Simulation summary

According to DFT (PBEsol), Hf3O8Zr in #121 has a computed lowest direct band-gap energy E_dir of 4.462 eV.
According to MACE-MPA-0 (machine-learned potential), scandium oxyorthosilicate (Sc2SiO5) in #36 has a lowest zone-center optical phonon frequency (negative if imaginary) of 112.4 1/cm.
At the HSE06@PBE level, cubic potassium borohydride in #216 (-2% strain applied along the [110] axis) shows a computed lowest direct band-gap energy E_dir of 7.624 eV.
At the PET-OMat-S (machine-learned potential) level, γ-CuI in F-43m (remark: without LO-TO splitting) shows a highest optical phonon frequency at Γ of 123 1/cm. Experimentally, it has a highest zone-centre phonon of 133 cm⁻¹ (single crystal, 80 K, Raman).
At the CHGNet 0.3.0 (machine-learned potential) level, titanium (Ti) in #191 shows a lowest zone-center optical phonon frequency (negative if imaginary) of -47.73 1/cm.
According to DFT (PBEsol), BaGaLiP2 in #119 (+2% strain along the [001] axis, no transverse cell relaxation) has a nearest-neighbor distance averaged over all atoms of 2.647 Å, a shortest center-to-vertex distance in the Ba coordination polyhedron of 3.377 Å and a largest Ba–ligand distance in the first coordination shell of 3.377 Å.
According to DFT-LDA, CuFI2V in #10 (at the lattice parameters of VCuBr2F) (remark: doubtful) has a D(E) averaged from about 0.4 eV below to about 0.4 eV above EF of 0.466 states/eV per atom.
At the DFT (PBEsol) level, Nb2W2Mo in Cm shows a D(E) averaged from about 0.2 eV below to about 0.2 eV above EF of 0.501 states/eV per atom.
At the PET-MAD-S 1.6 (machine-learned potential) level, In3GaP3Sb in Pm shows a bulk modulus B0 of 59 GPa.
According to vdW-DF-cx, CoFeHfNi in #25 has a magnetic moment of 0.90 μ_B/atom.
According to GFN1-xTB (tight binding), Ti8N5 in P-4m2 (+1.5% biaxial strain in the (100) plane) has an average volume per atom of 11.4 A^3/atom.
At the MACE-MPA-0 (machine-learned potential) level, PbB2GeO6 in R-3 shows a G_Hill of 54.05 GPa, a Young's modulus (Voigt–Reuss–Hill average) of 140.9 GPa, an elastic stiffness constant C11 of 263.8 GPa, an elastic stiffness constant C12 of 77.99 GPa, an elastic stiffness constant C13 of 83.26 GPa and an elastic stiffness constant C33 of 126.9 GPa.
According to GFN1-xTB (tight binding), MoSSe in #164 (remark: doubtful: it relaxed to a cell whose proportions differ from the given one's by over 8%) has an average volume per atom of 19.1 A^3/atom.
At the DFT-LDA level, tetragonal PbTiO3 in P4mm shows a mean clamped-ion dielectric constant of 7.121, a static refractive index n(0) averaged over directions of 2.669 and a linear birefringence (e-ray index minus o-ray index) of -0.108. As measured, it has an electronic permittivity of 6.25 and a refractive index of 2.668 (ceramic, at 633 nm, 300 K, ellipsometry).
According to rSCAN, Li2MnO2 in Immm (remark: not the ground state; doubtful: the run may have ended in a false, metastable or unconverged electronic or spin state) has a largest local spin magnetic moment μ_spin of 2.929 Bohr magnetons.
According to DFT (PBE), copper metavanadate (CuV2O6) in #12 (remark: doubtful) has a me* of 5.69 m₀.
At the PET-OMat-S (machine-learned potential) level, NiPTm in #216 shows an enthalpy of formation of -0.98 eV per atom.
According to r2SCAN0, manganese phosphorus trisulfide (MnPS3) in #12 has a magnetic moment of 0.00 μ_B/atom.
According to DFT (PBE), diamond cubic Si in Fd-3m has a Voigt-Reuss-Hill Poisson ratio ν_VRH of 0.213, a Vickers hardness predicted by an empirical model of 9.463 GPa, a vL (polycrystal) of 8.681 km/s, a transverse elastic wave velocity in the polycrystal of 5.241 km/s and a ΘD (elastic) of 630.9 K. When it is measured, the Poisson's ratio is 0.28 (298 K), the Knoop hardness is 1150 kgf/mm² (diamond, 300 K), the longitudinal speed of sound is 9.04 km/s, the transverse speed of sound is 5.34 km/s and the Debye temperature is 645 K (single crystal, 280 K).
At the DFT (PBE) level, AgAu2N in #123 (biaxially strained by -0.5% in the (001) plane) shows an average volume per atom of 20.1 A^3/atom.
According to LAK, C4Hf3NZr2 in #8 (biaxially strained by -3% in the (100) plane) has a computed VBM–CBM gap of 0.00 eV.
At the EAM (force field) level, Ag2AlCo in #156 (under 10 GPa pressure) shows an average volume per atom of 14.4 A^3/atom.
At the revPBE level, Ge2NiPt3Si2 in #6 (+2.4% strain applied along the [001] axis) shows a D(E) averaged from about 0.4 eV below to about 0.4 eV above EF of 0.329 states/eV per atom, a strain energy per atom of 3.470 meV per atom and a uniaxial stress σ (positive in tension) of 2.769 GPa.
According to GW (G0W0 from PBE), MgO2Zn in #156 (under 10 GPa pressure) has a computed VBM–CBM gap of 3.74 eV. In experiments on Mg0.5Zn0.5O (alloy), the band gap is 4.5 eV (film).